DFT results

With DFT-PBE, we obtain for GeSnC2 (R3m) a formation energy of 0.71 eV atom⁻¹. With r2SCAN+D3(BJ), we obtain for a two-dimensional structure of Ga1 In1 S1 Se1 (Cm) (1-layer slab) an electron affinity of 4.06 eV. Calculations on α-PbO2-type GeO$_2$ with DFT-PBEsol yield a cell volume per atom of 9.2 Å^3/atom. Experimentally, GeO2 (P42/mnm) has a volume of 9.26 Å³/atom (diffraction). Calculations on a neutral interstitial H atom in Ba4 Cl7 I1 (Pm) (24-atom cell, μ$_i$ = μ$_i$(pure element)) with PET-OMat-S+D3(BJ) (machine-learned potential) yield a formation enthalpy of 2.21 eV. With DFT-PBEsol, we obtain for the Cd2 S1 Se1 (11$\bar{2}$0) surface (P3m1) (8.4 Å thick) a mean nearest-neighbour distance of 2.502 Å, a geometric slab thickness excluding atomic radii of 6.929 Å and a shortest interatomic distance of 2.442 Å. With DFT-HSE06, we obtain for Ga2 S6 Se3 Te9 Zn16 (Cm) (far configuration) a calculated widest band gap in the vicinity of the Fermi level of 1.303 eV and a calculated gap between the highest occupied and lowest unoccupied levels of 1.303 eV. With DFT (LDA), we obtain for the eta2-AlCu (010) surface (C2/m) (8.0 Å thick) a surface energy σ of 1.53 J/m2. Calculations on Se1 Te1 Zn2 (P$\bar{4}$m2) with DFT-PBEsol yield a lattice parameter along the a axis of 4.147 Å and a c-axis length of 5.830 Å. Calculations on a (111) film of CuNi3 (about 8 Å thick, with Co for the outermost Cu) with DFT-PBEsol yield a work function Φ of 5.24 eV. With DFT-PBE, we obtain for the C2 Mo1 W1 (100) surface (Imm2) (5.8 Å thick) a work function Φ of 4.44 eV. Calculations on the (010) surface of Sr2HfZrN4 (C2/m) (5.0 Å film) with DFT-PBEsol yield a mean nearest-neighbour distance of 2.246 Å, a geometric slab thickness excluding atomic radii of 3.814 Å and a shortest interatomic distance of 2.074 Å. Calculations on the Cd1 Te1 (110) surface (4.7 Å thick) with DFT-PBE yield an electron affinity of 3.46 eV. Measurements on Cd1 Te1 (F-43m) find an electron affinity of 4.5 eV (300 K). With DFT-PBE, we obtain for the Al2 Nb1 Ru3 (010) surface (Cmmm) (19.1 Å thick) a work function Φ of 4.73 eV. With DFT-PBEsol, we obtain for the (111) surface of L12 MnNi3 (Pm-3m) (8.1 Å film) a net magnetic moment μ of 1.30 μB/atom. With DFT-PBE, we obtain for the Ge2 Pt3 (100) surface (Cmcm) (5.3 Å thick) a mean nearest-neighbour distance of 2.527 Å, a geometric slab thickness excluding atomic radii of 3.429 Å and a shortest interatomic distance of 2.450 Å. Calculations on O4 Si1 Ti1 (C2) with DFT-PBE yield a calculated widest band gap in the vicinity of the Fermi level of 3.888 eV and a calculated gap between the highest occupied and lowest unoccupied levels of 3.888 eV. Calculations on Cd2 Mg1 S4 Zn1 (P3m1) with HSE06@PBE yield a calculated widest band gap in the vicinity of the Fermi level of 2.547 eV and a calculated gap between the highest occupied and lowest unoccupied levels of 2.547 eV. Calculations on a (0001) slab of hexagonal diamond (C) (hydrogen-terminated film, 8.3 Å thick) with DFT (LDA) yield a calculated E$_g$ (direct) of 2.537 eV. In experiments on bulk C (diamond), the smallest direct gap is 7.3 eV (E0' transition). With DFT-PBE, we obtain for the C2 Pt1 Rb2 (11$\bar{2}$0) surface (P$\bar{3}$m1) (11.0 Å thick) a surface energy σ of 0.29 J/m2. With PBE+D3(BJ), we obtain for TaMo2SnS8 (P-6m2) a mean density of states in a window of roughly ±0.4 eV centred on E$_F$ of 0.219 states/eV per atom. With DFT-r2SCAN, we obtain for Cl8 Hf1 Zr1 (P2) (remark: doubtful) a m$_h$* (harmonic average over directions) of 2.050 m0. Calculations on cubic TaC with MS2 yield a mean density of states in a window of roughly ±0.4 eV centred on E$_F$ of 0.300 states/eV per atom. With PW91, we obtain for the C1 N5 Zr6 (100) surface (C2/m) (4.8 Å thick) (remark: doubtful: it includes the strain energy of another functional's geometry) a surface energy σ of 2.71 J/m2. Calculations on Pt1 Y1 Zn1 (I4mm) with MACE-MPA-0 (machine-learned potential) yield an elastic stiffness constant C$_{44}$ of 6.40 GPa, a Hill-averaged Poisson ratio of 0.404, a longitudinal wave velocity of the polycrystalline aggregate of 3.468 km/s, a transverse wave speed c$_T$ in a polycrystalline solid of 1.393 km/s and an elastic-constant Debye temperature T$_D$ of 173.7 K.